Simulation summary

beta-chromium phosphate (#63), spins ferromagnetic / HSE / largest spin moment on one atom: 2.422 μB [measured: CrPO4 (Cmcm): ordered moment 2.55 μB (for Cr, 5 K, powder neutron diffraction)]